Calculated properties

formula	space group	case	lab value	method	remark	top optical phonon [cm⁻¹]
galena (lead sulfide)	Fm-3m	uniaxial strain ε = -1.2% along [001]	unstrained PbS (Fm-3m): highest zone-centre phonon 65 cm⁻¹ (at 300 K)	PET-OMat-S (machine-learned potential)	without LO-TO splitting	68
ordered InP0.8As0.2	I-4	-	-	GFN1-xTB (tight binding)	without LO-TO splitting	348
Ca4P2O	I4/mmm	+2.25% biaxial strain parallel to (110), zero out-of-plane strain	-	LDA	without LO-TO splitting	455
HfSe2 (hafnium diselenide)	P-3m1	with the lattice vectors of HfS2	-	r²SCAN+rVV10	without LO-TO splitting	239
hexagonal close-packed potassium	-	-	-	PBEsol	without LO-TO splitting	77
tetragonal lead titanate	P4mm	uniaxial strain ε = +0.8% along [110]	unstrained PbTiO3 (tetragonal, P4mm): highest zone-centre phonon 794 cm⁻¹ (single crystal, A1(LO3) mode, Raman)	r2SCAN	without LO-TO splitting	693
MoSSe	P-6m2	(0001) biaxial strain, ε = -0.75%	MoSSe (Janus 2H-type monolayer, P3m1): highest zone-centre phonon 441 cm⁻¹ (monolayer, 298 K, Raman)	SevenNet-0+D3(BJ) (machine-learned potential)	without LO-TO splitting	431
Ni3Sb	Pm-3m	-	-	PBE	without LO-TO splitting	237
ordered In0.25Al0.75Sb0.5As0.5	C2	-	-	PET-OMAD-S+D3(BJ) (machine-learned potential)	without LO-TO splitting	358
AlB2-type ScB2	P6/mmm	-1.5% uniaxial strain along [1-100], other dimensions held	-	PBEsol	without LO-TO splitting	821
K5AgS3	P-62m	with the lattice vectors of K5AgSe3	-	r²SCAN+rVV10	without LO-TO splitting	237
NiCu2	I4/mmm	+1.6% biaxial strain in the (001) plane, other dimensions held	-	PET-MAD-S 1.6 (machine-learned potential)	without LO-TO splitting	235
HfN (hafnium nitride)	P63/mmc	uniaxial strain ε = +2.4% along [0001]	-	PBE	without LO-TO splitting	602
cinnabar-type mercuric oxide	-	uniaxial [1-100] strain of +1.5%, laterally clamped	-	r²SCAN+D3(BJ)-ATM	without LO-TO splitting	596
PtSSe	-	freestanding sheet	-	PBE	without LO-TO splitting	310
AgCuSn	I4/mmm	-	-	PET-OMAD-S (machine-learned potential)	without LO-TO splitting	182
TiSiO4 (titanium orthosilicate)	F-43m	[110], [001] shear strain component = +1.2%	-	rigid-ion Morse (force field)	without LO-TO splitting	1058
ordered CdS0.5Se0.5	P-4m2	-	-	PBEsol+D3	without LO-TO splitting	271
ordered In0.2Ga0.6Al0.2N	R3m	-	-	GFN1-xTB (tight binding)	without LO-TO splitting	545
VMoC	P3m1	-	-	SevenNet-l3i5 (machine-learned potential)	without LO-TO splitting	583
Pb2AsTaS6	C2/m	-	-	SevenNet-l3i5 (machine-learned potential)	without LO-TO splitting	390
vacancy-ordered double perovskite cesium tellurium iodide	-	-	-	PBEsol	without LO-TO splitting	162
TiSSe	-	sheet, +3% biaxial strain in its plane	-	GFN1-xTB (tight binding)	without LO-TO splitting	284
K2NiF4-type strontium orthostannate	I4/mmm	-	-	rigid-ion Morse (force field)	without LO-TO splitting	752